Calculated properties

(NO)(SO<sub>2</sub>)(BF<sub>4</sub>) [P-1]; rev-vdW-DF2; magnetic moment: 0.0 Bohr magnetons per atom
Hf2Ta2O9 [C2/c]; HSE; theoretical band gap E<sub>g</sub>: 4.9 eV
half-Heusler TiNiSi, temperature: 300; r²SCAN; κ<sub>ph</sub> ∥ c (300 K, BTE, r2SCAN): 38.04 W m⁻¹ K⁻¹; r2SCAN isotope effect P = (κ<sub>pure</sub> − κ<sub>nat</sub>)/κ<sub>nat</sub> on the lattice thermal conductivity at 300 K: 17.8 %
Zr<sub>2</sub>Se<sub>5</sub>S [Pm]; DD-r2SCANH with spin-orbit coupling; theoretical band gap E<sub>g</sub>: 1.2 eV
lithium zinc gallium oxide Li<sub>2</sub>ZnGa<sub>2</sub>O<sub>5</sub> [Cmc2<sub>1</sub>]; HSE; volume: 11 Å3/atom
holmium iridium oxide Ho<sub>6</sub>IrO<sub>12</sub> [R-3]; HSE (remark: 4f levels left out); theoretical band gap E<sub>g</sub>: 2.0 eV
BaPrCuS3 [Cmcm]; HSE (remark: 4f levels left out); theoretical band gap E<sub>g</sub>: 2.0 eV; vs expt.: BaPrCuS3 (Pnma): band gap = 2.1 eV (powder)
Al<sub>2</sub>PON<sub>3</sub> [P2<sub>1</sub>/m]; DD-r2SCANH; bandgap difference (lowest direct − fundamental, DD-r2SCANH): 0.04 eV